With PBEsol, we obtain for cesium silver indium chloride double perovskite (-2% [111] uniaxial strain) a strain energy of 1.164 meV atom⁻¹ and a uniaxial stress (+ tensile, − compressive) of -0.623 GPa.
With LDA, we obtain for Nb$_2$CN (C2/m, monoclinic) a formation energy per atom of -1.17 eV/atom.
Calculations on Ruddlesden-Popper MnSr$_2$O$_4$ (+2% [110] uniaxial strain) with r2SCAN yield an average transverse strain of -0.423 %.
With LDA, we obtain for Fe (iron) (Fm-3m, cubic) (remark: doubtful) a DOS within ~0.2 eV of E$_F$ of 1.573 states/eV per atom, a Fermi-surface average of v$_F$ of 3.890 10⁵ m/s, a Voigt–Reuss–Hill shear modulus of 197.6 GPa, a Hill Young's modulus E$_H$ of 497.9 GPa, a C$_{11}$ of 504.4 GPa and a C$_{12}$ of 266.4 GPa. In the lab, Fe (Im-3m) shows a shear modulus of 81.6 GPa (293 K) and a Young's modulus of 206 GPa (commercially pure).
Calculations on demicheleite-(Br) (BiSBr) (Pnma) (+3.6% uniaxial strain along [010]) with r2SCAN+rVV10 yield a volume per atom of 27.5 Å³/atom. In experiments on unstrained BiSBr (Pnma), the volume is 26.00 Å³/atom (diffraction).
With MEAM (force field), we obtain for Pd (palladium) (Fm-3m, cubic) (-3% biaxial strain in (001), no Poisson relaxation) a strain energy of 38.16 meV atom⁻¹ and an average of the two in-plane principal stresses (tension taken as positive) of -15.16 GPa.
With PBEsol, we obtain for NbZrBaKO$_6$ (F-43m, cubic) (+0.8% (001) biaxial strain) a strain energy of 1.963 meV atom⁻¹ and an average of the two in-plane principal stresses (tension taken as positive) of 3.065 GPa.
Calculations on a free-standing 2D crystal of HfPbTe2Se2 with PBEsol yield a calculated band gap E$_g$ of 0.00 eV.